DFT results

Ba3SrRh2O9 [P-3m1], under an applied pressure of 1.5 GPa by HSE06 → magnetic moment 0.27 μB per atom
Na3Tl3Ga2N6 [P-6], at the lattice parameters of Na3In3Ga2N6 by r2SCAN → mean distance to the closest neighbouring atom 2.027 Å, mean bond length between the Tl site and its 4 nearest neighbours 2.292 Å
C12H12S4 [P21/c], under an applied pressure of 4 GPa by LDA → conduction-band effective mass 4.91 m₀
tetragonal CsPbBr3, under uniaxial strain of -3% in the [100] direction by r2SCAN → strain energy per atom 1.759 meV/atom, uniaxial stress σ (positive in tension) -0.442 GPa
Ni4CuSe8 [F-43m] by AM05 → density of states N(E) averaged over approximately EF ± 0.4 eV 0.603 states/eV per atom
CaInBr6 [Fm-3m] by SCAN+rVV10 → E_form -1.27 eV per atom
BaBi2N2 [I4/mmm] by vdW-DF2 → calculated bandgap 0.00 eV
Pt2AgSn4 [R-3m] by PET-MAD-S 1.6 (machine-learned potential) → lowest zone-center optical phonon frequency (negative if imaginary) 46.33 cm-1
Ca8Te3SeH8 [C2/m] by SevenNet-0 (machine-learned potential) → E_form -1.06 eV per atom
GaAlPAs [Pmm2], -3% biaxial strain in the (001) plane by LDA → strain energy per atom 16.04 meV/atom, average in-plane stress (tensile positive) -4.162 GPa
FeCoPd4Si10 [C2/m] by PBEsol → average first-shell bond length around the Si site 2.584 Å
SrGaTaS5 [C2/c] by MACE-MPA-0 (machine-learned potential) → volume 23.8 A^3/atom
BaSiO3 [P212121] by CHGNet 0.3.0 (machine-learned potential) → volume 16.8 A^3/atom
CoHfF6 [R-3] by WC → density of states N(E) averaged over approximately EF ± 0.2 eV 0.946 states/eV per atom, electron spin polarization in an energy window around EF -100 %, highest spin moment of any atom 2.644 μ_B
SrRuO3 [P63mc], under an applied pressure of 15 GPa by r2SCAN → volume 11.8 A^3/atom; vs lab value: SrRuO3 (Pnma) at ambient pressure: volume = 12.08 Å³/atom (diffraction)
Y2SSe2 [R3m], at the lattice parameters of Bi2SSe2 by LDA → calculated minimum direct energy gap 2.328 eV